1. Cs5MnO4 (space group P-1): DFT-r2SCAN largest site-resolved magnetic moment 2.98 Bohr magnetons, magnetisation μ_0M 0.00 T, energy change from FM to the most stable non-FM ordering -41 meV per magnetic atom
2. Ce2IrIn8 (space group P4/mmm): DFT-PBE largest site-resolved magnetic moment 0.75 Bohr magnetons, magnetisation μ_0M 0.00 T, magnitude of the spin polarisation P at the Fermi energy 0.0 %, energy change from FM to the most stable non-FM ordering -3 meV per magnetic atom
3. LiVRe2O6 (space group R3): r2SCAN+U largest site-resolved magnetic moment 1.64 Bohr magnetons, magnetisation μ_0M 0.23 T
4. Na2CoS2 (space group P-4m2): DFT-r2SCAN largest site-resolved magnetic moment 2.27 Bohr magnetons, magnetisation μ_0M 0.00 T, energy change from FM to the most stable non-FM ordering -100 meV per magnetic atom
5. PuScNi3Ga (space group P-3m1): DFT-PBE largest site-resolved magnetic moment 4.77 Bohr magnetons, magnetisation μ_0M 0.00 T, magnitude of the spin polarisation P at the Fermi energy 0.0 %, energy change from FM to the most stable non-FM ordering -32 meV per magnetic atom
6. Y3Fe2Mo2O13 (space group P1): r2SCAN+U largest site-resolved magnetic moment 3.93 Bohr magnetons, magnetisation μ_0M 0.05 T, energy change from FM to the most stable non-FM ordering -53 meV per magnetic atom
7. UCu2Si2 (space group I4/mmm): DFT-PBE largest site-resolved magnetic moment 2.07 Bohr magnetons, magnetisation μ_0M 0.00 T, magnitude of the spin polarisation P at the Fermi energy 0.0 %, energy change from FM to the most stable non-FM ordering -4 meV per magnetic atom; vs lab value: ordered moment = 2 μB (for U, neutron powder diffraction), saturation moment per atom = 0.31 μB (single crystal, 4.2 K, magnetisation)
8. CoF2 (space group P42/mnm): r2SCAN+U largest site-resolved magnetic moment 2.64 Bohr magnetons, magnetisation μ_0M 0.00 T, energy change from FM to the most stable non-FM ordering -12 meV per magnetic atom; vs lab value: ordered moment = 2.57 μB (for Co, at a low temperature)
9. Ni3Pt5Zn2 (space group Cmmm): DFT-r2SCAN largest site-resolved magnetic moment 0.90 Bohr magnetons, magnetisation μ_0M 0.29 T, magnitude of the spin polarisation P at the Fermi energy 55 %, energy change from FM to the most stable non-FM ordering 4 meV per magnetic atom
10. MnSc2CrN4 (space group C2): HSE06+D3 largest site-resolved magnetic moment 3.41 Bohr magnetons, magnetisation μ_0M 0.00 T
11. cubic double perovskite Sr2MnTeO6: DFT-HSE06 largest site-resolved magnetic moment 4.16 Bohr magnetons, magnetisation μ_0M 0.00 T, energy change from FM to the most stable non-FM ordering -32 meV per magnetic atom
12. Ni6H (space group P-31m): DFT-r2SCAN largest site-resolved magnetic moment 0.68 Bohr magnetons, magnetisation μ_0M 0.67 T, magnitude of the spin polarisation P at the Fermi energy 72 %, energy change from FM to the most stable non-FM ordering 21 meV per magnetic atom
13. GdIrGe2 (space group Immm): DFT-r2SCAN largest site-resolved magnetic moment 7.09 Bohr magnetons, magnetisation μ_0M 0.00 T, magnitude of the spin polarisation P at the Fermi energy 0.0 %, energy change from FM to the most stable non-FM ordering -6 meV per magnetic atom
14. MnSe (space group Pnma): DFT-PBE largest site-resolved magnetic moment 1.01 Bohr magnetons, magnetisation μ_0M 0.40 T
15. EuIF (space group R-3m): r2SCAN+rVV10 (remark: the magnetic order is undecided) largest site-resolved magnetic moment 6.72 Bohr magnetons, magnetisation μ_0M 0.96 T, energy change from FM to the most stable non-FM ordering 0.0 meV per magnetic atom
16. FeBrCl (space group I-4): r2SCAN+U largest site-resolved magnetic moment 3.60 Bohr magnetons, magnetisation μ_0M 0.00 T, energy change from FM to the most stable non-FM ordering -1 meV per magnetic atom
17. CuCo4S4 (space group P-42m): DFT-r2SCAN largest site-resolved magnetic moment 2.13 Bohr magnetons, magnetisation μ_0M 0.40 T, magnitude of the spin polarisation P at the Fermi energy 69 %, energy change from FM to the most stable non-FM ordering -74.2 meV per magnetic atom
18. FeThI5Br (space group C2/m): r2SCAN+U largest site-resolved magnetic moment 3.60 Bohr magnetons, magnetisation μ_0M 0.00 T, energy change from FM to the most stable non-FM ordering -2 meV per magnetic atom
19. Ti3V2Ir2Ge (space group P-4m2): DFT-PBE largest site-resolved magnetic moment 1.53 Bohr magnetons, magnetisation μ_0M 0.38 T, magnitude of the spin polarisation P at the Fermi energy 83 %, energy change from FM to the most stable non-FM ordering 43 meV per magnetic atom
20. Cr2VWO8 (space group Imm2): r2SCAN+U largest site-resolved magnetic moment 2.40 Bohr magnetons, magnetisation μ_0M 0.66 T, energy change from FM to the most stable non-FM ordering 6.8 meV per magnetic atom
21. double perovskite Ca2FeMoO6: r2SCAN+U largest site-resolved magnetic moment 3.46 Bohr magnetons, magnetisation μ_0M 0.00 T, energy change from FM to the most stable non-FM ordering -7 meV per magnetic atom; vs lab value: ordered moment = 4 μB (for Fe, neutron diffraction), saturation moment per atom = 0.37 μB (monoclinic double perovskite, ceramic, SQUID magnetometry)
22. Rb2NaNiCl6 (space group Fm-3m): r2SCAN+rVV10 largest site-resolved magnetic moment 1.02 Bohr magnetons, magnetisation μ_0M 0.05 T, magnitude of the spin polarisation P at the Fermi energy 100 %, energy change from FM to the most stable non-FM ordering 13.3 meV per magnetic atom
23. CrMnGaC (space group R3m): DFT-PBE largest site-resolved magnetic moment 1.76 Bohr magnetons, magnitude of the spin polarisation P at the Fermi energy 90 %, energy change from FM to the most stable non-FM ordering 12 meV per magnetic atom
24. Cr3F8 (space group Immm): DFT-r2SCAN largest site-resolved magnetic moment 3.01 Bohr magnetons, magnetisation μ_0M 0.00 T, energy change from FM to the most stable non-FM ordering -7 meV per magnetic atom